Simulation summary

With GGA-PBEsol, we obtain for Ta₂SbVO₁₀ in No. 6 a hole mass (harmonic mean over directions) of 1.763 m_e.
Calculations on Cd3S2Te in P3m1 (-1% biaxial strain in the (0001) plane) with GGA-PBE yield a lowest optical phonon at the zone centre (negative if imaginary) of 24.03 cm⁻¹.
With RPBE, we obtain for CaPbTi2O6 in P4/mmm an energy of formation of -2.6 eV per atom.
With rSCAN, we obtain for β-nickel monoaluminide ((111) plane strained biaxially by +1.5%) a density of states within about 0.2 eV of the Fermi level of 0.404 states/eV per atom, a mean Fermi velocity of 7.235 10⁵ m/s, an energy relative to the unstrained cell of 6.474 meV/atom and a mean in-plane stress, positive in tension of 5.717 GPa.
Calculations on AuInO in No. 123 with r2SCAN meta-GGA (remark: doubtful: it relaxed to a cell whose proportions differ from the given one's by over 8%) yield a density of states within about 0.2 eV of the Fermi level of 0.258 states/eV per atom, a mean Fermi velocity of 5.748 10⁵ m/s, an elastic constant C11 of 69.76 GPa, an elastic constant C12 of 85.38 GPa, an elastic constant C13 of 87.57 GPa and an elastic constant C33 of 154.8 GPa.
With GGA-PBE, we obtain for PbAs2S4 in Pnma (at 6 GPa) a mean electron mass of 0.29 electron masses.
Calculations on ZrTiCrN₃ in No. 44 ((001) plane strained biaxially by +0.5%) with MACE-MPA-0 (machine-learned potential) yield an energy relative to the unstrained cell of 0.553 meV/atom and a mean in-plane stress, positive in tension of 1.713 GPa.
As measured, CuAlCl4 (P-42c) has a = 5.441, c = 10.113 Å (single crystal, single-crystal X-ray diffraction). With GGA-PBEsol, we obtain for CuAlCl4 in P-42c a lattice constant a of 5.400 Å, a lattice constant c of 9.876 Å, a density of 2.679 g/cm³, a mean distance to the nearest neighbour of 2.181 Å, a shortest distance from Cl to its first shell of neighbours of 2.158 Å and a longest distance from Cl to its first shell of neighbours of 2.297 Å.